Task: estimate the r2SCAN+rVV10 result for InCu6Ge (Pmm2, No. 25).
Answer: enthalpy of formation 0.0 eV/atom

Q: What does r2SCAN+rVV10 give for Mn3TaHf2 (P63/mmc, No. 194)?
A: The maximum local magnetic moment is 2.77 μ_B, the magnetization is 0.00 T, the Fermi-level spin polarization magnitude is 0.00 % and the energy of the lowest non-ferromagnetic order relative to the ferromagnetic state is -32 meV per magnetic atom.

Q: What does r²SCAN give for TaSb3O7 (P21, No. 4)?
A: The bulk elastic modulus is 34 GPa.

When Nb2BaO6 (P21/c) is measured, the volume is 13.86 Å³/atom (diffraction).
Task: estimate the r2SCANh result for Nb2BaO6 (Pmma, No. 51).
Answer: cell volume per atom 14 Å^3/atom

Q: What does r²SCAN give for an isolated Al solute atom in IrCo3 (Pm-3m, No. 221)?
A: The aluminum heat of solution is -1.39 eV, the Al solution enthalpy at saturation is 0.69 eV and the ΔV per Al atom is 1.6 Å³.

Task: estimate the r2SCAN+rVV10 result for a neutral vacancy on the Sb sublattice in chalcostibite-type CuSbSe2 (Sb-rich limit).
Answer: formation enthalpy 1.2 eV

Experimentally, ScN (Fm-3m) has a smallest direct gap of 2.1 eV (rock-salt) and a density of 4.21 g/cm³ (cubic, theoretical (fully dense) density).
Task: estimate the r2SCANh result for rock-salt ScN (Fm-3m).
Answer: calculated direct band gap 1.94 eV and theoretical density 4.32 g cm⁻³

In experiments on Ca3(BO3)2 (R-3c), the density is 3.1 g/cm³.
Task: estimate the r²SCAN result for Ca3(BO3)2 (R-3c).
Answer: theoretical density 3.13 g cm⁻³, energy above the lowest-energy combination of other phases -52 meV/atom and cohesive energy per atom 6.39 eV/atom

Q: What does r²SCAN give for Bi3Ba4 (I-43d, No. 220)?
A: The theoretical density is 6.42 g cm⁻³, the energy above the lowest-energy combination of other phases is 26 meV/atom, the cohesive energy per atom is 3.30 eV/atom and the DOS at E_F is 1.06 per eV per atom.

Task: estimate the r²SCAN result for hexagonal InGdO3.
Answer: enthalpy of formation -2.8 eV/atom

Q: What does r²SCAN give for CdBi8Ca8K7Cl48 (P-3, No. 147)?
A: The theoretical density is 2.93 g cm⁻³, the energy above the lowest-energy combination of other phases is 25 meV/atom and the cohesive energy per atom is 3.35 eV/atom.

Task: estimate the r²SCAN result for Ni4ScP3 (Amm2, No. 38).
Answer: rigidity modulus 61 GPa and Young modulus 163 GPa